DFT results

Task: estimate the r2SCAN+U shifted to the HSE06 gap result for VMg6O8 in Fm-3m.
Answer: direct absorption onset at α = 10 μm⁻¹ 4.82 eV, direct absorption coefficient at 589 nm 0.00 per μm and η_max of an ideal 0.5 μm thick solar cell (direct transitions only) 2.1 %

Q: What does r2SCAN+U+rVV10 give for BaMnBr5 in C2/c?
A: The minimum Mn–Br interatomic distance is 2.45 Å and the minimum Ba–Br interatomic distance is 3.31 Å.

As measured, Na2O (Fm-3m) has a bulk modulus of 55.6 GPa (synchrotron powder X-ray diffraction in a diamond anvil cell).
Q: What does DFT-r2SCAN give for antifluorite sodium oxide?
A: The band gap pressure coefficient is 77.2 meV/GPa, the theoretical ∂Eg/∂(ln V) is -4.06 eV, the theoretical V(∂Eg^dir/∂V) is -4.12 eV and the modulus of hydrostatic compression is 52.6 GPa.

Task: estimate the DFT-r2SCAN result for VNpKO6 in C2.
Answer: atomic volume 17.4 Å³ per atom

Q: What does DFT-r2SCAN give for PtRu in P4/nmm?
A: The shear modulus of elasticity is 146 GPa, the E is 377 GPa, the Poisson coefficient is 0.29, the density ρ is 17.1 g/cm3, the modulus of hydrostatic compression is 298 GPa and the universal anisotropy factor AU is 0.34.

Q: What does DFT-r2SCAN give for Y2MgHfO6 in R3?
A: The minimum Hf–O interatomic distance is 2.04 Å, the minimum Mg–O interatomic distance is 2.08 Å and the minimum Y–O interatomic distance is 2.22 Å.

Q: What does DFT-r2SCAN give for CuVSb in P4/nmm?
A: The ρλ along the worst axis is 34.5 ×10⁻¹⁶ Ω m².

Q: What does r2SCAN shifted to the HSE06 gap give for Cd2SiF8 in C2/m?
A: The b-axis refractive index at 589 nm is 1.48, the principal refractive index at 589 nm (axis nearly normal to the ab plane) is 1.50 and the RI at 589 nm (vibration direction 9° from a) is 1.51.

Q: What does DFT-r2SCAN give for Ba5(BO3)3Cl in C2221?
A: The shear modulus of elasticity is 23.7 GPa, the E is 63.7 GPa, the Poisson coefficient is 0.34, the density ρ is 4.82 g/cm3, the modulus of hydrostatic compression is 67.0 GPa and the universal anisotropy factor AU is 0.29.

Q: What does DFT-r2SCAN give for In2RhHf6 in P-62m?
A: The shear modulus of elasticity is 55.7 GPa, the E is 145 GPa, the Poisson coefficient is 0.30, the density ρ is 12.2 g/cm3, the modulus of hydrostatic compression is 121 GPa and the universal anisotropy factor AU is 0.39.

Task: estimate the DFT-r2SCAN result for AuCoTh2 in P2_1/m.
Answer: lightness (L*) 82, colour parameter a* 0.00, yellowness (b*) 1 and C* value in CIELAB color space 1

Q: What does DFT-r2SCAN give for Zn4Ag3PdSr2 in P-4m2?
A: The ρλ along the worst axis is 24.2 ×10⁻¹⁶ Ω m².